Computed values

Sn2GaMg6 [Immm] by r2SCAN -> Ga 4s PDOS at EF (states/eV/Ga atom) 0.013, Ga 4p PDOS at EF (states/eV/Ga atom) 1.04, Sn 5s PDOS at EF (states/eV/Sn atom) 0.011, Sn 5p PDOS at EF (states/eV/Sn atom) 0.62
AuPd3Am4 [Pmm2] by r2SCAN -> net magnetization 1.67 T, P(EF) 52 %
IrTe2Cl [R3m] by r²SCAN+rVV10 -> 5d orbital population per Ir atom (occupied states) 8.0, iridium 5d band centre (filled states only, valence band top at zero) -2.98 eV, 5s orbital population per Te atom (occupied states) 1.8, tellurium 5s band centre (filled states only, valence band top at zero) -11.65 eV, 5p orbital population per Te atom (occupied states) 3.9, tellurium 5p band centre (filled states only, valence band top at zero) -3.74 eV
platinic oxide (PtO2) [R-3m] by HSE06 -> theoretical band gap 2.98 eV [experimental value: PtO2 (P-3m1): band gap 1.3 eV (film, optical)]
Zr3CrAl3Ge2 [P-62m] by r2SCAN -> formation energy -0.54 eV per atom
Tl3Cr2NpSe6 [C2/m] by r²SCAN+rVV10 -> magnitude of the spin contribution to the chromium magnetic moment in the presence of SOC 3.12 μ_B, magnitude of the spin contribution to the neptunium magnetic moment in the presence of SOC 3.27 μ_B, spin contribution to the total magnetic moment with SOC 9.85 μB per formula unit
AlK2H4F [P4/mmm] by r2SCAN -> effective mass of electrons 0.55 mₑ
SnPd4Mg3 [I4/mmm] by r2SCAN -> Pd 4d PDOS at EF (states/eV/Pd atom) 0.22, Sn 5s PDOS at EF (states/eV/Sn atom) 0.088, Sn 5p PDOS at EF (states/eV/Sn atom) 0.61
Ti2Ni2AlBi [I-42d] by r²SCAN shifted to the HSE06 gap -> theoretical absorption threshold measured from the band-gap energy 0.34 eV, direct-transition absorption onset at α = 10 × 10⁴ cm⁻¹ 1.37 eV, linear absorption coefficient (direct transitions, 589 nm) 61 per μm, maximum theoretical PV efficiency for a 0.5-micrometer-thick absorber (direct absorption only) 17.0 %
MoMnGaC [P-6m2] by r2SCAN -> formation energy -0.13 eV per atom
Al3Ni4Ti [P4/mmm] by r2SCAN -> real part of the dielectric function at 633 nm 7.1, Im(ε) at 633 nm 17
Al2Th3 [P4/mbm] by r2SCAN -> ε″ (interband, 0.5 eV) 108, ε″ (interband, 0.75 eV) 75, ε″ (interband, 1 eV) 54, ε″ (interband, 1.25 eV) 47, ε″ (interband, 1.5 eV) 37, ε″ (interband, 2 eV) 27
DyTlSe2 [R-3m] by r²SCAN+rVV10 -> dNN(Dy–Se) 2.86 Å, dNN(Tl–Se) 3.29 Å
BaInBi [P3m1] by r²SCAN+rVV10 -> 11 component of the elastic stiffness tensor in Voigt notation 60.6 GPa, 12 component of the elastic stiffness tensor in Voigt notation 21.7 GPa, 13 component of the elastic stiffness tensor in Voigt notation 24.3 GPa, 33 component of the elastic stiffness tensor in Voigt notation 36.0 GPa, 44 component of the elastic stiffness tensor in Voigt notation 26.3 GPa, 14 component of the elastic stiffness tensor in Voigt notation -15.5 GPa
La4N2S [C2/m] by r2SCAN -> average volume of lanthanum atoms by Bader partitioning 27.2 Å^3, average volume of nitrogen atoms by Bader partitioning 15.7 Å^3, average volume of sulfur atoms by Bader partitioning 28.4 Å^3
UGeCl6 [R-3] by HSE06 -> theoretical band gap 2.42 eV